Computed values

- Cs2Zn2STe2 [C2/m], (110) surface, 12.4 Å film: DFT-r2SCAN surface energy per unit area 0.20 J/m2
- C11b PdTi₂(101) slab, 14.7-Å-thick slab: AM05 (remark: doubtful: it includes the strain energy of another functional's geometry) surface energy per unit area 2.37 J/m2
- kesterite Cu2ZnSnSe4 [I-4], Ni substituting for Cu (site 1 of 2), 1 in 8: DFT-r2SCAN a 5.719 Å, unit cell dimension c 11.30 Å, mean dopant-site bond length (CN = 4) 2.377 Å, change in cell volume per atom -0.065 %
- Al₃CoNi₂Zr₃(101̄0) slab [P6̄2m, hexagonal], 5.9-Å-thick slab: DFT-r2SCAN surface energy per unit area 2.24 J/m2
- AuRuTi₂(110) slab [P4/mmm, tetragonal], 6.4-Å-thick slab: DFT-HSE06 computed Eg 0.00 eV
- Co₂Cu₅ [Immm, orthorhombic]: MEAM (force field) wavenumber of the lowest-lying optical phonon at the Brillouin zone centre (negative if imaginary) 69.27 cm^-1
- CaMgLa4Se3S3 [P2/m]: PET-OMat-S (machine-learned potential) G_VRH 31.02 GPa, VRH Young's modulus 80.06 GPa, highest Gamma-point phonon wavenumber of the calculated cell 269.2 cm^-1, ΔE_mix vs. P2/m CaMgLa₄S₆ and P2/m CaMgLa₄Se₆ 24.32 meV per atom, Voigt-Reuss-Hill Poisson ratio ν_VRH 0.290, polycrystalline longitudinal elastic wave velocity vl 4.511 km/s
- ThRuSi3 [I4mm], (100) surface, 4.2 Å film: DFT-r2SCAN D(E) averaged from about 0.2 eV below to about 0.2 eV above EF 0.605 states/eV per atom
- Cl₁₂MoRb₂W [R3̄m, rhombohedral]: optPBE-vdW D(E) averaged from about 0.4 eV below to about 0.4 eV above EF 0.536 states/eV per atom, spin polarization P close to the Fermi level 70.82 %, maximum local spin moment 1.107 μ_B
- Ga8P5As3 [P1], S substituting for As (site 3 of 3), 1 in 6: DFT-PBEsol (remark: doubtful) substitution energy E_sub 0.27 eV
- InMgO₄V [Imma, orthorhombic], lead replacing indium (Pb_In), 1/4 substitution: DFT-r2SCAN a 6.053 Å, b lattice parameter 6.293 Å, unit cell dimension c 8.884 Å, mean dopant-site bond length (CN = 6) 2.398 Å, change in cell volume per atom 2.463 %
- Ga₃In₂Sb₅ [F222, orthorhombic], mercury replacing gallium (Hg_Ga) (site 2 of 2), 1/9 substitution: MACE-MPA-0+D3(BJ) (machine-learned potential) substitution energy E_sub 0.63 eV
- Ba2OTe [P4/nmm], Br substituting for O, 1 in 8: DFT-HSE06 computed widest band gap in the vicinity of the Fermi level 2.227 eV, total spin magnetic moment of the cell 1 μ_B, maximum local spin moment 0.013 μ_B; vs expt.: undoped Ba2OTe (P4/nmm): band gap 2.93 eV (single crystal, optical absorption edge)
- Pt₂PuSi₂(100) slab [P4/nmm, tetragonal], 4.2-Å-thick slab: DFT-PBEsol (remark: not the ground state) work function 4.33 eV
- MoNb₂TaW₂, (100) slab, ~10 Å thick, indexed on the ordered crystal's axes, outermost Mo replaced by Al: BLYP D(E) averaged from about 0.2 eV below to about 0.2 eV above EF 0.959 states/eV per atom
- Pt₈Te(001) slab [I4/mmm, tetragonal], 4.0-Å-thick slab: DFT-HSE06 (remark: doubtful: it includes the strain energy of another functional's geometry) surface energy per unit area 1.66 J/m2
- AgCu₂Ni [R3m, rhombohedral]: DFT-PBEsol (remark: doubtful) net spin moment 0.06 μ_B/atom
- AlAu(101) slab [P4/nmm, tetragonal], 8.8-Å-thick slab: rMS-RPBEl work function 4.23 eV
- Co₂FeNi₂Pt₅ [P4/mmm, tetragonal]: DFT-PBEsol C13 189.1 GPa, C33 338.2 GPa, C44 139.2 GPa, maximum local spin moment 2.891 μ_B, Voigt-Reuss-Hill Poisson ratio ν_VRH 0.299, polycrystalline longitudinal elastic wave velocity vl 4.989 km/s
- AsNbNi, (100) slab, ≈9 Å thick, As → Sb substitution at the outermost As sites: HISS+SOC D(E) averaged from about 0.2 eV below to about 0.2 eV above EF 0.365 states/eV per atom
- MoSi2-type AlAu₂(100) slab [I4/mmm, tetragonal], 11.7-Å-thick slab: vdW-DF-cx D(E) averaged from about 0.2 eV below to about 0.2 eV above EF 0.268 states/eV per atom
- MgSnZr₆ [P6̄m2, hexagonal]: DFT (LDA) atomic volume 21.1 Å3/atom
- NiZrP2 [P4/nmm], Sb substituting for P (8-fold site), 1 in 16: DFT-r2SCAN a 3.632 Å, unit cell dimension c 8.967 Å, mean dopant-site bond length (CN = 8) 2.760 Å, change in cell volume per atom 2.321 %
- Pt₃RhRu₄(110) slab [P4mm, tetragonal], 5.7-Å-thick slab: DFT (LDA) D(E) averaged from about 0.2 eV below to about 0.2 eV above EF 1.317 states/eV per atom